Simulation summary

- AlB2-type CrB2 [P6/mmm, hexagonal]: HSE calculated E_gap 0.00 eV [experiment: band gap 0 eV (a metal, no gap)]
- Cd2ZnS3 [P63mc], Hg substituting for Zn, 1 in 6: LAK calculated largest energy gap near the Fermi level 1.914 eV, calculated gap between the highest occupied and lowest unoccupied levels 1.914 eV
- Hg2 Mg1 Se4 Zn1 [I-4, tetragonal]: GGA-PBEsol density 6.331 g/cm³, average nearest-neighbor distance ⟨d_NN⟩ 2.515 Å, cell parameter a 5.952 Å, cell length c 11.95 Å, average bond length from Zn to its 4 closest atoms 2.447 Å, average bond length from Mg to its 4 closest atoms 2.569 Å
- Ag2 Hg1 Sn1 Te4 [I-42m, tetragonal], Cd incorporated on the Hg sublattice, 1 out of 4: r2SCAN+D3(BJ)-ATM ΔE_sub -0.68 eV
- Bi1 N2 Sc4 Sn1 [P-6m2, hexagonal], C incorporated on the N sublattice, 1 out of 8: r2SCAN+D3(BJ) ΔE_sub 2.07 eV
- Ga4 S1 Se2 Te1 [Pm, monoclinic]: PBEsol+D3(BJ) calculated E_gap 0.78 eV
- Ir1 O12 Sc6 [R-3, rhombohedral], neutral interstitial Ir, calculated in a cell of 38 atoms: GGA-PBEsol calculated largest energy gap near the Fermi level 1.506 eV, calculated gap between the highest occupied and lowest unoccupied levels 0.000 eV
- BaMgAu, (101) film, about 12 Å thick (on the ordered crystal's own axes), with Cu for the outermost Au: HSE WF 3.27 eV
- Al8 Fe4 La1 [I4/mmm, tetragonal], neutral Al vacancy defect (10-fold site), pure-element reservoirs, 26-atom supercell: r²SCAN E_form 2.32 eV
- Co1 Cu1 In8 Pd2 [I4/mmm, tetragonal]: PET-OMat-S (machine-learned potential) G_H 23.31 GPa, Hill Young's modulus E_H 62.94 GPa, Γ-point frequency of the computational cell's topmost phonon branch 183.1 cm⁻¹, mixing enthalpy with respect to P4/mmm PdCoIn4 and P4/mmm PdCuIn4 0.619 meV/atom, Poisson's ratio from the Hill-averaged bulk and shear moduli 0.350, polycrystalline longitudinal elastic wave velocity v_l 3.548 km/s
- (100) Mg2 Sn5 surface [P4/mbm, tetragonal], 15.6 Å thin film: HSE near-Fermi-level density of states (DOS, window half-width ≈ 0.2 eV) 0.371 states/eV per atom
- CoNiCu3 [R3m], (11-20) surface, 7.4 Å film: r2SCAN+rVV10 total magnetic moment per atom 0.46 μ_B/atom
- La2Cu3MnGe4 [C222], Sb substituting for Ge (site 1 of 3), 1 in 12: HSE (remark: doubtful: it includes the strain energy of another functional's geometry) ΔE_sub 0.05 eV
- Ga4 Mn1 Ti1 [P4/mmm, tetragonal], Hf incorporated on the Ti sublattice, 1 out of 4: r²SCAN near-Fermi-level density of states (DOS, window half-width ≈ 0.4 eV) 0.265 states/eV per atom
- Ta4C2SbAs [P-6m2], Ge substituting for As, 1 in 4: optB88-vdW near-Fermi-level density of states (DOS, window half-width ≈ 0.4 eV) 0.372 states/eV per atom
- In4N3P [P3m1], Cd substituting for In (site 2 of 4), 1 in 16: r2SCAN+SOC (remark: doubtful: it includes the strain energy of another functional's geometry) ΔE_sub 0.92 eV
- Mo5Pt4 [I4/mmm]: PET-OMAD-S (machine-learned potential) lowest zone-center optical phonon frequency (negative if imaginary) 111.6 cm⁻¹
- (100) Ga4 La1 Ti2 surface [I4/mmm, tetragonal], 10.3 Å thin film: vdW-DF3-opt2 (remark: doubtful: it includes the strain energy of another functional's geometry) surface energy σ 1.52 J/m2
- γ-TiAl [P4/mmm], As substituting for Al, 6.25% As: OFR2 near-Fermi-level density of states (DOS, window half-width ≈ 0.4 eV) 0.802 states/eV per atom
- Li3SbNi2O6 [C2/m], neutral Li interstitial, 36-atom cell, from the pure elements: r²SCAN E_form 0.93 eV
- (110) L21 MnPd2In surface, 6.7 Å thin film: GGA-PBEsol (remark: doubtful) spin polarization around the Fermi energy -26.44 %
- (10-10) Co3 Sc2 Si1 surface [P63/mmc, hexagonal], 8.6 Å thin film: GGA-PBEsol average nearest-neighbor distance ⟨d_NN⟩ 2.438 Å, slab thickness between the outermost nuclei 7.226 Å, min. internuclear distance 2.310 Å
- (110) Nb5 Ta3 surface [P4/mmm, tetragonal], 11.6 Å thin film: GGA-PBEsol WF 4.68 eV
- 2H β-GaSe, C incorporated on the Se sublattice, 1 out of 16: r2SCAN+D3(BJ) ΔE_sub 4.28 eV